Calculated properties

LuNiP (space group Pnma, No. 62) by r2SCAN meta-GGA → volume 15.0 Å³ per atom
Tl2CdCl4 (space group P4/mmm) by HSE06 hybrid DFT → calculated least direct gap 3.40 eV
LiBePO4 (space group Pna21) by r2SCAN meta-GGA → formation energy -2.69 eV per atom
BaGa2Se6Sn (space group P1, No. 1) by HSE06 hybrid DFT → calculated band gap 2.52 eV [observed: BaGa2Se6Sn (trigonal, R3): band gap 1.95 eV]
KMnO2 (space group C2/m) by r²SCAN+U+rVV10 → lead of parallel spins over the best other order -43.2 meV per magnetic atom
Lu2ThWO8 (space group I-4) by r2SCAN meta-GGA → volume 13.0 Å³ per atom
BiEuSbZn (space group I4/mmm, No. 139) by r2SCAN meta-GGA → formation energy -0.64 eV per atom
TlHgAuSe2 (space group P2/c) by HSE06+D3 → formation energy -0.20 eV per atom
CaPd2Tl (space group P6_3/mmc, No. 194) by DFT (PBE) → volume 21.3 Å³ per atom
Na3TaTe4 (space group P-421c) by DFT (PBE) → density 4.77 g/cm³, cohesive energy 3.25 eV/atom
Al2Ni5Zn (space group Pmm2, No. 25) by r2SCAN meta-GGA → formation energy -0.41 eV per atom
BeC4Na2 (space group P4_2/nmc, No. 137) by DFT (PBEsol) → calculated band gap 3.51 eV
LiBeP (space group P4/nmm) by evGW0 → calculated band gap 2.15 eV
F6PaTl (space group R-3m, No. 166) by r2SCAN meta-GGA → electronic permittivity by r2SCAN 2.49
RbAu (space group Fm-3m) by r2SCAN meta-GGA → formation energy -0.25 eV per atom
Cl6Te2W (space group P-1, No. 2) by r²SCAN+U+rVV10 → volume 27.7 Å³ per atom [observed: volume 28.14 Å³/atom (diffraction)]
CoMnO5Sr2 (space group Cm, No. 8) by r2SCAN meta-GGA → volume 12.8 Å³ per atom
AgBr3Cs (space group P6_3/mmc, No. 194) by r2SCAN meta-GGA → density 4.94 g/cm³, energy above competing phases 25 meV/atom, cohesive energy 2.59 eV/atom, states at Fermi level 0.51 per eV per atom
CoF6Fe (space group P2_1/c, No. 14) by r²SCAN+U → largest atomic moment 4.08 μB, magnetisation 0.00 T, lead of parallel spins over the best other order -136 meV per magnetic atom
Ag3CuF6 (space group P-31c, No. 163) by r²SCAN+rVV10 (remark: the magnetic order is undecided) → largest atomic moment 1.10 μB, magnetisation 0.17 T, lead of parallel spins over the best other order 0.0 meV per magnetic atom
Cu2FO2Rb (space group I4_1md, No. 109) by a test of r²SCAN's magnetic order (no splitting calculated) → mean altermagnetic splitting in HSE06 0.000 eV
HLuO (space group F-43m, No. 216) by r²SCAN+rVV10 → net magnetic moment 0.00 μB per atom
B2HgS4 (space group Ama2, No. 40) by HSE06 hybrid DFT → calculated least direct gap 1.54 eV
MgO6P2 (space group C2/c, No. 15) by r²SCAN+rVV10 → formation energy -2.63 eV per atom